Calculated properties

At the DFT (PBE) level, beta-NaFeO2-type MgN2Si shows a bulk modulus of 171 GPa. Experiment gives it a bulk modulus of 184 GPa (powder).

According to DFT (r2SCAN), Ge2Ni3P (space group Cmcm, No. 63) has a volume of 13.2 Å³ per atom.

According to DFT (PBE), orthorhombic AlO3Tm has a density of 7.94 g/cm³ and an energy above competing phases of 19 meV/atom.

According to DFT (PBE), AuMgY (space group P-62m, No. 189) has a formation energy of -0.71 eV per atom.